Simulation summary

compound, space group, system, method, mean atomic volume [Å³ per atom], experimental value
Sr5Cr3Os3O17, #8, -, r2SCAN, 12.5, -
Na2LiBO3, #11, -, r2SCAN, 10.8, -
HfMn2, #166, -, r2SCAN, 15.6, HfMn2 (P63/mmc): volume = 14.79 Å³/atom (diffraction)
ZrOSe, #166, -, r2SCAN+rVV10, 18.0, -
Fe4Rh, #87, -, r2SCAN, 12.4, -
AuCd, #83, no spin, r2SCAN, 18.8, AuCd (Pm-3m): volume = 18.30 Å³/atom (diffraction)
Tl3TcO5, #148, -, r2SCAN, 21.7, -
NiRuF6, R-3, -, r2SCAN+U, 12.1, -
Ba2CoMnO6, #186, -, r2SCAN+U, 12.6, -
Li6BeO4, #137, -, r2SCAN, 7.8, -
CaPtZn4Si2, P4/mmm, -, r2SCAN, 17.6, -
CsCdSb, #129, -, HSEsol, 35.4, -